Calculated properties

According to PBEsol, Ga5AlSb6 (space group C222) (remark: doubtful: the gap is so narrow that the bands may be inverted) has a conduction-band effective mass of 0.01 m_e. At the HISS level, cubic TaRuPt$_{4}$ (space group No. 216) shows a net magnetization of 0.23 μB/atom. At the N12 level, monoclinic Y$_{2}$CoSn$_{3}$ (space group No. 8) shows a DOS within ~0.2 eV of E$_{F}$ of 0.612 states/eV per atom. According to HSE06, orthorhombic Hf$_{2}$WN$_{3}$ (space group No. 71) has a minimum optical phonon frequency ω$_{min}$ at the Γ point (imaginary modes negative) of -113.7 cm-1. At the HSE06 level, trigonal RbMoTeO$_{6}$ (space group No. 149) (-0.5% strain applied along the [0001] axis) shows a calculated energy band gap of 0.00 eV. According to PET-OMAD-S (machine-learned potential), tetragonal ZnZrBi (space group No. 129) has a maximum zone-centre vibrational frequency of the computational cell of 218.2 cm-1. According to EV93, monoclinic Li$_{4}$H$_{2}$O$_{2}$BrCl (space group No. 6) has an orientationally averaged electronic relative permittivity ε$_{r}$,∞ of 2.764 and a directionally averaged long-wavelength refractive index of 1.663. According to SCAN, hexagonal Nb$_{4}$InZnC$_{2}$ (space group No. 187) has a cell volume per atom of 15.0 Å^3/atom. At the HSE06 level, rocksalt ZrN (+2.4% strain applied along the [001] axis) shows a calculated energy band gap of 0.00 eV. Experimentally, unstrained ZrN (NaCl type, Fm-3m) has a band gap of 0 eV (a metal, no gap). According to r2SCAN, cubic Sc$_{3}$InN$_{4}$ (space group No. 215) has a crystal density of 4.316 g cm⁻³, an average nearest-neighbour interatomic distance of 2.113 Å, a length of lattice vector a of 4.900 Å, an average bond length from In to its 4 closest atoms of 2.179 Å and an average bond length from Sc to its 4 closest atoms of 2.103 Å. According to HSE06, cubic ZrRu$_{3}$C (space group No. 221) has a calculated energy band gap of 0.00 eV. According to HSE06, orthorhombic ScFeO$_{3}$ (space group No. 38) (at the lattice parameters of TiFeO$_{3}$) has a maximum spin magnetic moment on a single atom of 4.001 μB. In experiments on unstrained ScFeO3 (R3c), the ordered moment is 3.71 μB (for Fe, roughly, at 5 K). At the PBEsol level, Sr3Mg2Cu2As4 (space group P-3m1) (remark: without LO-TO splitting) shows a highest optical phonon frequency at Γ of 289 cm-1. At the r2SCAN level, trigonal NaGeP (space group No. 156) shows a cell volume per atom of 21.6 Å^3/atom. At the HSE06 level, Lu2NiZn (space group Fm-3m) shows a DOS within ~0.2 eV of E$_{F}$ of 0.429 states/eV per atom and a mean Fermi speed of 6.594 10⁵ m/s. According to PET-MAD-S 1.6 (machine-learned potential), hexagonal YSeF (space group No. 187) has a bulk modulus of 94 GPa. At the r2SCAN level, cubic ReO$_{3}$ (+1.5% strain applied along the [111] axis) shows a bulk resistivity at room temperature of 6.1 uOhm cm. Measurements on unstrained ReO3 (Pm-3m) find a resistivity of 10 μΩ cm (300 K). At the r2SCAN level, trigonal GaAl$_{3}$B$_{2}$As$_{6}$ (space group No. 156) shows a conduction-band effective mass of 0.24 m_e. According to r2SCAN, tetragonal Ag$_{2}$CuSiS$_{4}$ (space group No. 82) (remark: doubtful) has a ρ$_{ph}$(300 K) in the ab plane of 166.4 uOhm cm, a phonon resistivity ρ$_{ph}$ parallel to c at T = 300 K of 208.0 uOhm cm, an electron-phonon coupling constant λ of 0.725 and an electron mean free path at 300 K of 1.421 nm. According to B3LYP, monoclinic NaGaAs (space group No. 12) (under biaxial strain of -3% in the (001) plane) has a calculated energy band gap of 1.30 eV. At the PBEsol level, trigonal InGa$_{3}$P$_{3}$Sb (space group No. 156) (under an applied pressure of 1 GPa) (remark: without LO-TO splitting) shows a highest optical phonon frequency at Γ of 367 cm-1. According to HSE06, RbKAuBi (space group Ama2) has a bulk modulus of 15 GPa. At the HSE06 level, Ta2Pd (space group P4/nmm) (remark: doubtful: it includes the strain energy of another functional's geometry) shows a heat of formation of -0.35 eV per atom. At the r2SCAN level, orthorhombic Pb$_{3}$SeTe$_{2}$ (space group No. 71) shows a minimum optical phonon frequency ω$_{min}$ at the Γ point (imaginary modes negative) of -48.64 cm-1.